{"compound": "rutile TiO2", "space_group": "P42/mnm", "method": "r2SCAN+D3(BJ)", "remark": "without LO-TO splitting", "highest zone-center phonon [cm-1]": 821, "observed": "highest zone-centre phonon = 24.78 THz (rutile, B2g mode, Raman scattering)"}
{"compound": "ordered Cd0.75Zn0.25S", "space_group": "P-43m", "system": "biaxial ε∥ = -0.5%, (001) plane", "method": "Stillinger-Weber (force field)", "remark": "without LO-TO splitting", "highest zone-center phonon [cm-1]": 420}
{"compound": "AlBaHSi", "space_group": "P3m1", "system": "biaxial ε∥ = +0.5%, (0001) plane", "method": "PBE", "remark": "without LO-TO splitting", "highest zone-center phonon [cm-1]": 1244}
{"compound": "TiW", "space_group": "Cmmm", "method": "revPBE", "remark": "without LO-TO splitting", "highest zone-center phonon [cm-1]": 234}
{"compound": "ordered GaP0.5As0.5", "space_group": "P3m1", "system": "fixed In2PAs cell", "method": "PBE", "remark": "without LO-TO splitting", "highest zone-center phonon [cm-1]": 271}
{"compound": "InS", "system": "sheet, +0.75% uniaxial strain in its plane, at right angles to a shortest lattice vector", "method": "PBE", "remark": "without LO-TO splitting", "highest zone-center phonon [cm-1]": 277}
{"compound": "B2 AuMg", "space_group": "Pm-3m", "method": "PET-OMat-S (machine-learned potential)", "remark": "without LO-TO splitting", "highest zone-center phonon [cm-1]": 188}
{"compound": "gamma-Ba4O9Ta2", "space_group": "P63/m", "method": "PBEsol", "remark": "without LO-TO splitting", "highest zone-center phonon [cm-1]": 789}
{"compound": "ordered Ge0.25Si0.75", "space_group": "R3m", "system": "pressurized to 4 GPa", "method": "LDA", "remark": "without LO-TO splitting", "highest zone-center phonon [cm-1]": 524, "observed": "Ge0.25Si0.75 (diamond-type random alloy, Fd-3m): highest zone-centre phonon = 502 cm⁻¹ (film, 300 K, Raman scattering)"}
{"compound": "NbO6Zr2", "space_group": "Immm", "method": "SevenNet-l3i5 (machine-learned potential)", "remark": "without LO-TO splitting", "highest zone-center phonon [cm-1]": 576}
{"compound": "LaRu2Si2", "space_group": "I4/mmm", "method": "PBE", "remark": "without LO-TO splitting", "highest zone-center phonon [cm-1]": 384}
{"compound": "BrClF2Pb2", "space_group": "P4mm", "system": "-1.5% strain applied along the [100] axis", "method": "PBE", "remark": "without LO-TO splitting", "highest zone-center phonon [cm-1]": 270}
{"compound": "HfO4Sn", "space_group": "Cmmm", "system": "+1% strain applied along the [001] axis", "method": "PBE", "remark": "without LO-TO splitting", "highest zone-center phonon [cm-1]": 736}
{"compound": "WS2", "system": "sheet, -2% biaxial strain in its plane", "method": "PBE", "remark": "without LO-TO splitting", "highest zone-center phonon [cm-1]": 435}
{"compound": "Li2MgSn", "space_group": "Fm-3m", "method": "PBE", "remark": "without LO-TO splitting", "highest zone-center phonon [cm-1]": 329}
{"compound": "CaMg4Nd", "space_group": "F-43m", "method": "MACE-MPA-0 (machine-learned potential)", "remark": "not the ground state; without LO-TO splitting", "highest zone-center phonon [cm-1]": 272}
{"compound": "CoZnZr6", "space_group": "Pm-3", "method": "SevenNet-0 (machine-learned potential)", "remark": "without LO-TO splitting", "highest zone-center phonon [cm-1]": 184}
{"compound": "nickel dibromide (NiBr2)", "system": "ultrathin sheet", "method": "PBE", "remark": "without LO-TO splitting", "highest zone-center phonon [cm-1]": 206}
{"compound": "zincblende gallium(III) arsenide", "space_group": "F-43m", "method": "SevenNet-0 (machine-learned potential)", "remark": "without LO-TO splitting", "highest zone-center phonon [cm-1]": 217, "observed": "highest zone-centre phonon = 269 cm⁻¹ (far-infrared ellipsometry)"}
{"compound": "TiAl2", "space_group": "Cmmm", "system": "+2.4% uniaxial strain along [100]", "method": "optB88-vdW", "remark": "without LO-TO splitting", "highest zone-center phonon [cm-1]": 335}
{"compound": "CdSSeZn", "space_group": "P3m1", "system": "pressurized to 1 GPa", "method": "Stillinger-Weber (force field)", "remark": "without LO-TO splitting", "highest zone-center phonon [cm-1]": 430}
{"compound": "NbCrP8", "space_group": "C2", "method": "PET-OMat-S (machine-learned potential)", "remark": "without LO-TO splitting", "highest zone-center phonon [cm-1]": 489}
{"compound": "rocksalt cadmium(II) selenide", "method": "MACE-MPA-0 (machine-learned potential)", "remark": "without LO-TO splitting", "highest zone-center phonon [cm-1]": 76, "observed": "CdSe (wurtzite, P63mc): zone-centre TO phonon = 166.5 cm⁻¹ (single crystal, A1)"}
{"compound": "Pb2HfNbO6", "space_group": "P4/mmm", "method": "SevenNet-0 (machine-learned potential)", "remark": "without LO-TO splitting", "highest zone-center phonon [cm-1]": 606}